At the RPBE level, KTaO3 (R-3, rhombohedral) shows an atomic volume of 16.2 Å3/atom. Measurements on KTaO3 (Pm-3m) find a volume of 12.69 Å³/atom (298 K, diffraction). According to PBEsol, PdNi3Si4 (Pm) (-3% biaxial strain in the (001) plane) has an a-axis lattice constant of 5.091 angstrom, a unit-cell edge length b of 3.250 angstrom, a lattice constant c of 5.878 angstrom, a density ρ of 6.742 g/cm3, a mean NN distance of 2.282 angstrom and a minimum first-shell coordination distance d_min of Ni of 2.214 angstrom. At the PBE level, TiN (Fm-3m, cubic) (lattice fixed to that of HfN) shows a density of electronic states g(E) within roughly 0.2 eV on either side of the Fermi level of 0.574 states/eV per atom and an average Fermi velocity of 5.546 10⁵ m/s. According to PBE, La2Ni2Tl (Pbam, orthorhombic) has an E_f of -0.41 eV/atom.